First-principles data

- Sn3GeSi8 in Cm, -1% uniaxial strain along [010]: DFT-PBEsol a-axis lattice constant 15.03 angstrom, cell length b 3.991 angstrom, cell parameter along the c axis 9.697 angstrom, volumetric mass density 3.880 g cm⁻³, mean nearest-neighbour (NN) spacing 2.417 angstrom, d_min(Sn–first shell) 2.538 angstrom
- ordered Hf₀.₅Zr₀.₅S₀.₇₅Se₁.₂₅ in P3m1, biaxial ε_∥ = +3%, (0001) plane: PBE+D3(BJ) a-axis lattice constant 3.795 angstrom, cell parameter along the c axis 23.46 angstrom, volumetric mass density 5.848 g cm⁻³, mean nearest-neighbour (NN) spacing 2.634 angstrom, d_min(S–first shell) 2.564 angstrom, longest S bond length in the first coordination shell 2.574 angstrom
- Bi₂Co₄O₉ in Pbam: PBE+U a-axis lattice constant 7.706 angstrom, cell length b 8.347 angstrom, cell parameter along the c axis 5.878 angstrom
- YSc₂In₂N₅ in R3̄m, biaxial ε_∥ = -1%, (0001) plane: DFT-PBE a-axis lattice constant 3.298 angstrom, cell parameter along the c axis 40.04 angstrom, volumetric mass density 6.321 g cm⁻³, mean nearest-neighbour (NN) spacing 2.312 angstrom, d_min(N–first shell) 2.270 angstrom, longest N bond length in the first coordination shell 2.359 angstrom
- PbZnSiS4 in R3m, at 4.5 GPa: PBE+D3(BJ) a-axis lattice constant 3.459 angstrom, cell parameter along the c axis 40.36 angstrom, volumetric mass density 5.110 g cm⁻³, mean nearest-neighbour (NN) spacing 2.387 angstrom, d_min(Pb–first shell) 2.607 angstrom, longest Pb bond length in the first coordination shell 2.607 angstrom
- ordered Cd₀.₂₅Hg₀.₂₅Zn₀.₅Te in Cm: DFT-PBE a-axis lattice constant 16.77 angstrom, cell length b 4.513 angstrom, cell parameter along the c axis 7.849 angstrom, volumetric mass density 6.017 g cm⁻³, mean nearest-neighbour (NN) spacing 2.731 angstrom, β (conventional cell) 117.6 deg
- ordered Sn₀.₂₅Ge₀.₆₂₅Si₀.₁₂₅ in R3m: DFT-r2SCAN a-axis lattice constant 4.153 angstrom, cell parameter along the c axis 40.84 angstrom, volumetric mass density 5.133 g cm⁻³, mean nearest-neighbour (NN) spacing 2.503 angstrom
- Sn₂ZnO₃ in P4/nmm, under an applied pressure of 0.5 GPa: r2SCAN+D3(BJ) a-axis lattice constant 3.856 angstrom, cell parameter along the c axis 13.36 angstrom, volumetric mass density 5.862 g cm⁻³, mean nearest-neighbour (NN) spacing 2.148 angstrom, d_min(Zn–first shell) 1.980 angstrom, longest Zn bond length in the first coordination shell 1.980 angstrom
- BSb in P6₃/mmc, under an applied pressure of 3 GPa: rev-vdW-DF2 a-axis lattice constant 3.711 angstrom, cell parameter along the c axis 6.936 angstrom, volumetric mass density 5.323 g cm⁻³, mean nearest-neighbour (NN) spacing 2.142 angstrom, ⟨d⟩ from the Sb site to its 3 NNs 2.142 angstrom
- InLi3Se2 in Cmme: DFT-PBEsol a-axis lattice constant 7.341 angstrom, cell length b 9.514 angstrom, cell parameter along the c axis 10.04 angstrom, volumetric mass density 2.781 g cm⁻³, mean nearest-neighbour (NN) spacing 2.481 angstrom
- C15 TaV₂ in Fd3̄m: DFT-PBEsol a-axis lattice constant 7.052 angstrom, volumetric mass density 10.71 g cm⁻³, mean nearest-neighbour (NN) spacing 2.637 angstrom, d_min(Ta–first shell) 2.923 angstrom, longest Ta bond length in the first coordination shell 3.053 angstrom [measured: a = 7.16 Å (diffraction)]
- La₂Au₃Sb in Pmm2, biaxial ε_∥ = +0.5%, (001) plane: DFT-PBE a-axis lattice constant 4.009 angstrom, cell length b 4.657 angstrom, cell parameter along the c axis 8.401 angstrom, volumetric mass density 10.49 g cm⁻³, mean nearest-neighbour (NN) spacing 2.938 angstrom, d_min(Sb–first shell) 2.747 angstrom